First-principles data

tetragonal CNOTi6 (P42nm, tetragonal) by PBEsol+DMFT → largest lasting moment of a d shell in the paramagnet 0.100 μB, largest instantaneous moment of a d shell 1.580 μB, mass enhancement of the quasiparticles 1.194
(11-20)-oriented hexagonal PbTe surface (P63/mmc, hexagonal), 13.5 Å film by HSE → calculated band gap 1.0 eV [experiment: bulk PbTe (rock salt, Fm-3m): band gap 0.19 eV (4 K, earlier experiment)]
trigonal GaGeInTe3 (P3m1, trigonal), neutral interstitial Te, 24-atom cell, from the pure elements by SevenNet-l3i5 (machine-learned potential) → defect formation energy 1.7 eV
trigonal Al4AsSb3 (P3m1, trigonal), neutral vacant As site, 72-atom cell by r²SCAN → mean outward shift of the defect site's first shell of neighbours -0.186 Å, largest shift of a host atom 0.834 Å
orthorhombic B4InP5 (Imm2, orthorhombic) by OFR2 → density of states within about 0.4 eV of the Fermi level 0.062 states/eV per atom
(001)-oriented tetragonal RuTa2 surface (I4/mmm, tetragonal), 14.5 Å film by vdW-DF2 → calculated band gap 0.0 eV
(110)-oriented orthorhombic CNTa2 surface (Cmc21, orthorhombic), 12.4 Å film by r²SCAN+rVV10 → density of states within about 0.2 eV of the Fermi level 0.436 states/eV per atom
rhombohedral F6KRe (R-3m, rhombohedral) by MS-PBEl → calculated band gap 0.0 eV
SrMgZn, (001) film, about 8 Å thick (on the ordered crystal's own axes), with Ba for the outermost Sr by HSE → work function 2.0 eV
(111)-oriented cubic CMg2 surface (Fm-3m, cubic), 18.8 Å film by r²SCAN → electron affinity 1.9 eV
rhombohedral Mg3O6W (R-3, rhombohedral), substitutional Ta impurity at the W site (site 1 of 2), 1 in 4 by r²SCAN → substitution energy 0.1 eV
rhombohedral C7Hf2Nb2Ti3 (R-3m, rhombohedral), substitutional B impurity at the C site (next to 3 Hf and 3 Nb), 4.76% B by mBEEF → density of states within about 0.4 eV of the Fermi level 0.205 states/eV per atom
(10-11)-oriented rhombohedral AgCu2Sn4 surface (R-3m, rhombohedral), 7.4 Å film by HSE (remark: doubtful: it includes the strain energy of another functional's geometry) → surface energy 0.6 J/m²
HfVAu4 (P4/mmm), (110) surface, 7.4 Å film by HSE → density of states within about 0.2 eV of the Fermi level 0.362 states/eV per atom, spin polarisation near the Fermi level -20.75 %, largest spin moment on one atom 2.518 μB
NbMoRuC (P-6m2), (11-20) surface, 6.0 Å film by r²SCAN → work function 4.0 eV
orthorhombic C3FeSc3 (Cmcm, orthorhombic), substitutional Pt impurity at the Fe site, 1 in 4 by PBEsol+DMFT → largest lasting moment of a d shell in the paramagnet 0.671 μB, largest instantaneous moment of a d shell 1.820 μB
Mg2Cd3Zn3S8 (Pm) by RS-DDH → calculated widest gap near the Fermi level 3.206 eV, calculated gap between filled and empty levels 3.206 eV
monoclinic AgLaSe3Sr (P21/m, monoclinic) by HSE → lattice constant a 7.978 Å, lattice constant b 4.285 Å, lattice constant c 10.23 Å, density 5.592 g/cm³, mean distance to the nearest neighbour 2.860 Å, β of the conventional cell 104.0 °
cubic Hf4O (Pm-3m, cubic), substitutional Ti impurity at the Hf site (14-fold site), 1 in 32 by HISS → density of states within about 0.4 eV of the Fermi level 0.446 states/eV per atom
rhombohedral C4MoNbTi6 (R3m, rhombohedral), neutral vacant C site (next to 1 Mo, 1 Nb and 4 Ti), 24-atom cell by r²SCAN → density of states within about 0.4 eV of the Fermi level 0.715 states/eV per atom
rhombohedral BiGaTe2 (R-3m, rhombohedral) by GGA-PBEsol → elastic constant C44 47.87 GPa, Poisson's ratio (Hill average) 0.199, longitudinal speed of sound in a polycrystal 3.236 km/s, transverse speed of sound in a polycrystal 1.985 km/s, elastic Debye temperature 210.6 K
monoclinic MoS3Te9W5 (Cm, monoclinic), far pair by B3LYP (remark: doubtful) → calculated widest gap near the Fermi level 0.968 eV, calculated gap between filled and empty levels 0.968 eV
cubic AgF3 (Im-3, cubic), substitutional Cl impurity at the F site, 1 in 24 by r²SCAN → substitution energy 1.3 eV
hexagonal CCr2Zn (P63/mmc, hexagonal), neutral vacant Zn site, 32-atom cell, from the pure elements by r²SCAN (remark: doubtful) → defect formation energy 2.0 eV
A15 AuTa3 (Pm-3n, cubic), substitutional Cr impurity at the Au site, 1 in 8 by rev-vdW-DF2 → density of states within about 0.4 eV of the Fermi level 1.015 states/eV per atom
AlIr2Zn, thin film exposing the (110) face, about 13 Å thick, with Co for the outermost Ir by GGA-PBEsol → spin polarisation near the Fermi level -56.11 %, largest spin moment on one atom 1.111 μB
Ca2SnSiO6 (C2/m) by WC (remark: doubtful: the cell and its end members may not have kept one structure) → energy of mixing from CaSnO3 and CaSiO3 in the Cmcm structure 46.96 meV/atom
trigonal C3Ga2N3V8 (P-3m1, trigonal), substitutional Fe impurity at the Ga site, 25% Fe by GGA-PBEsol → density of states within about 0.4 eV of the Fermi level 0.627 states/eV per atom, spin polarisation near the Fermi level -1.81 %, net spin moment of the cell 1.335 μB, largest spin moment on one atom 1.647 μB
(10-10)-oriented hexagonal Al6RuSi2 surface (P-62m, hexagonal), 5.8 Å film by HISS → work function 4.0 eV
trigonal SeSn3Te2 (P-3m1, trigonal), substitutional As impurity at the Se site, 1 in 4 by HSE (remark: doubtful: it includes the strain energy of another functional's geometry) → substitution energy 0.9 eV
trigonal Ba3LiO9Ru2 (P-3m1, trigonal), neutral interstitial Li, 30-atom cell, from the pure elements by SevenNet-0 (machine-learned potential) → defect formation energy -1.5 eV
CaSb2 (Fddd), Ga substituting for Sb (next to 4 Ca and 8 Sb), 1 in 16 by MACE-MPA-0 (machine-learned potential) → substitution energy 0.3 eV